Within r2SCAN, Li2UPd2 (I4/mmm, #139) is found to have a formation enthalpy of -0.34 eV/atom.
LiTi2Pd (Fm-3m, #225) was studied in PBE, where its formation enthalpy equals -0.09 eV/atom.
Within r²SCAN+U, LiMn2CrO4 (Imma, #74) is found to have a formation enthalpy of -2.11 eV/atom.
Within r2SCAN, SrP2N4 (C2, #5) is found to have a formation enthalpy of -1.02 eV/atom.
BaAl2TiO6 (P1, #1) was studied in r²SCAN+U, where its formation enthalpy equals -3.27 eV/atom.
Within r²SCAN+rVV10, PbThF6 (P321, #150) is found to have a formation enthalpy of -3.77 eV/atom.
LuCuSe2 (P-4n2, #118) was studied in r²SCAN+D4, where its formation enthalpy equals -1.29 eV/atom.
Lu3O4F (Cmc21, #36) was studied in r2SCAN, where its formation enthalpy equals -3.85 eV/atom.
LaMn3Rh4O12 (Im-3, #204) was studied in r²SCAN+U, where its formation enthalpy equals -1.77 eV/atom.
In the lab, KClO4 (Pnma) shows a formation enthalpy of -432.8 kJ/mol (298.15 K). Within PBE, perchlorate of potash (P-4, #81) is found to have a formation enthalpy of -0.62 eV/atom.
TlBiO2 (R-3m, #166) was studied in r²SCAN+rVV10, where its formation enthalpy equals -0.96 eV/atom.
cesium metaniobate (Pbcm, #57) was studied in r2SCAN, where its formation enthalpy equals -2.62 eV/atom.
LuSbO4 (P21/c) was studied in PBE, where its formation enthalpy equals -2.28 eV/atom.
Within r²SCAN+U, LiMn2AsO6 (P1, #1) is found to have a formation enthalpy of -1.89 eV/atom.
In experiments on LiPF6 (R-3), the formation enthalpy is -2296 kJ/mol (298.15 K). Within PBE0, lithium hexafluorophosphate (Fm-3m, #225) is found to have a formation enthalpy of -2.89 eV/atom.
TlW2O6 (Ima2) (no spin) was studied in r2SCAN, where its formation enthalpy equals -2.07 eV/atom.
Within r2SCAN, Y3NiSi3 (Imm2, #44) is found to have a formation enthalpy of -0.84 eV/atom.
CdGaAlTe4 (I-4) was studied in r²SCAN+rVV10, where its formation enthalpy equals -0.50 eV/atom.
Within r²SCAN+rVV10, CsLuOF2 (P4/mmm, #123) is found to have a formation enthalpy of -3.56 eV/atom.
cubic Laves phase ZrNi2 was studied in PBE, where its formation enthalpy equals -0.43 eV/atom.
La4Au3Zn4Si3 (Amm2, #38) was studied in r2SCAN, where its formation enthalpy equals -0.71 eV/atom.
As measured, Al2TiO5 (Cmcm) has a formation enthalpy of -629.9 kcal/mol (298 K). pseudobrookite-type dialuminium titanium pentaoxide was studied in HSE06, where its formation enthalpy equals -3.16 eV/atom.
Within r2SCAN, MgNi2H5 (Cmmm, #65) is found to have a formation enthalpy of -0.15 eV/atom.
MnNbO4 (I41md, #109) was studied in r2SCAN, where its formation enthalpy equals -2.55 eV/atom.
Within r²SCAN+rVV10, AgPbSF (P4bm, #100) is found to have a formation enthalpy of -1.18 eV/atom.
HfFeP (P-62m, #189) (spin-unpolarized) was studied in r2SCAN, where its formation enthalpy equals -0.86 eV/atom.
LiV2CrH6 (C2/m, #12) was studied in r2SCAN, where its formation enthalpy equals -0.17 eV/atom.
When HgCl (tetragonal, I4/mmm) is measured, the formation enthalpy is -132.6 kJ/mol (298 K). mercury monochloride (P21/c, #14) was studied in r²SCAN+rVV10, where its formation enthalpy equals -0.71 eV/atom.
Within r2SCAN, BaAg(CN)3 (P4/nmm) is found to have a formation enthalpy of -0.14 eV/atom.
GdYIr3Ga (R3m, #160) was studied in PBE, where its formation enthalpy equals -0.81 eV/atom.
CaBe2GeSi (P4/nmm) was studied in PBE, where its formation enthalpy equals -0.26 eV/atom.
KCaBi (P4/nmm, #129) was studied in optB86b-vdW, where its formation enthalpy equals -0.75 eV/atom.